First-principles data

Q: What does AM05 give for ordered W<sub>0.5</sub>Mo<sub>0.5</sub>Te<sub>2</sub> [#164] (remark: doubtful: it includes the strain energy of another functional's geometry)?
A: The E<sub>f</sub> is -0.14 eV atom⁻¹.

Task: estimate the PBE result for the sodium scandium iodide Na₃ScI₆ [Fm3̄m] (3 GPa).
Answer: V/N 36.6 A^3/atom

Task: estimate the PBE result for Sn4C9Si3 [P3m1] (at 8 GPa).
Answer: electronic DOS in a window of about ±0.4 eV centered on the Fermi energy 0.172 states/eV per atom

Task: estimate the PBE result for MoNb<sub>7</sub>N<sub>8</sub> [#25].
Answer: E<sub>f</sub> -1.03 eV atom⁻¹

Task: estimate the HSE06 result for BiPSeTe<sub>2</sub> [#160] (remark: doubtful: the gap is so narrow that the bands may be crossed or inverted).
Answer: computed direct band gap 0.049 eV

Task: estimate the vdW-DF-cx result for Zn<sub>2</sub>NI [#156].
Answer: V/N 19.8 A^3/atom

Q: What does LDA give for NbFeS<sub>4</sub> [#6]?
A: The computed E<sub>gap</sub> is 0.00 eV.

Q: What does LDA give for portlandite (CaH<sub>2</sub>O<sub>2</sub>)?
A: The average ε<sub>∞</sub> is 2.802, the direction-averaged n(0) is 1.674 and the birefringence Δn (n<sub>e</sub> − n<sub>o</sub>) is -0.073.
In experiments on it, the refractive index is 1.574 (at 589 nm) and the size of the birefringence is 0.029 (portlandite, optically negative).

Q: What does r2SCAN+D3(BJ)-ATM give for MgZnO2 [Pmc21] (+3% uniaxial strain along [100], other dimensions held)?
A: The computed direct band gap is 2.561 eV.
Experiment gives MgZnO2 (alloy, P63mc) a band gap of 4.5 eV (film).

Q: What does PBE+D3(BJ) give for InLiO<sub>2</sub> [#129] (remark: doubtful)?
A: The computed E<sub>gap</sub> is 1.23 eV.
In the lab, InLiO2 (I41/amd) shows an optical gap of 4.0 eV (from a Tauc plot, at an unstated temperature, by diffuse reflectance, on a powder).

Task: estimate the PET-OMAD-S (machine-learned potential) result for KAg2PS4 [I-42m].
Answer: V/N 21.9 A^3/atom
As measured, it has a volume of 22.56 Å³/atom (diffraction).

Q: What does PBE+U give for Co<sub>3</sub>LaB<sub>4</sub>O<sub>12</sub> [#5]?
A: The highest spin magnetic moment among all atomic sites is 3.150 μ_B.

Q: What does PBE give for MnCrP [#129]?
A: The net magnetic moment μ is 0.73 μB/atom.

Q: What does PBEsol give for TaNbRu6 [P4/mmm] (-0.75% biaxial strain in the (100) plane)?
A: The V/N is 14.2 A^3/atom.

Q: What does PET-OMat-S (machine-learned potential) give for ordered InSb<sub>0.5</sub>As<sub>0.5</sub> [#24]?
A: The total energy with respect to the P-4m2 configuration with 33% unlike-atom pairs is -4.461 meV atom⁻¹.

Task: estimate the PBE result for GaAl3N4 [Pm] (Pm order with 33% unlike pairs).
Answer: E<sub>f</sub> -1.17 eV atom⁻¹

Q: What does PBE give for BN [F-43m] (-2.4% uniaxial strain along [110])?
A: The E<sub>strain</sub> is 9.982 meV atom⁻¹ and the uniaxial stress (+ tensile, − compressive) is -22.75 GPa.

Task: estimate the LDA result for LiSbSe2 [Cm] (-1.5% biaxial strain in the (001) plane).
Answer: E<sub>strain</sub> 4.584 meV atom⁻¹ and average in-plane stress (tensile positive) -2.265 GPa

Task: estimate the MACE-MPA-0 (machine-learned potential) result for Ga<sub>2</sub>NiPt [#123] (+1.2% equibiaxial strain in (001)) (remark: doubtful: it relaxed to a cell whose proportions differ from the given one's by over 8%).
Answer: E<sub>strain</sub> 1.521 meV atom⁻¹ and average in-plane stress (tensile positive) 1.575 GPa

Q: What does PBE+D3 give for ordered Ge<sub>0.5</sub>Si<sub>0.5</sub>O<sub>2</sub> [#4] (-3.6% equibiaxial strain in (100))?
A: The V/N is 13.2 A^3/atom.

Task: estimate the Tersoff (force field) result for zincblende GaN [#216] (uniaxial strain ε = +2.4% along [001]).
Answer: V/N 11.4 A^3/atom
In the lab, unstrained GaN (P63mc) shows a volume of 11.52 Å³/atom (diffraction).

Q: What does r2SCAN give for CuRbO [#139] (I-4m2 starting geometry)?
A: The E<sub>f</sub> is -1.08 eV atom⁻¹.

Task: estimate the r2SCAN result for V<sub>2</sub>TiMn<sub>2</sub>O<sub>8</sub> [#14].
Answer: net magnetic moment μ 0.00 μB/atom

Task: estimate the MACE-MPA-0 (machine-learned potential) result for Al<sub>2</sub>Ga<sub>2</sub>Bi<sub>2</sub>Se<sub>9</sub> [#55].
Answer: minimum optical phonon frequency ω<sub>min</sub> at the Γ point (imaginary modes negative) -97.93 cm-1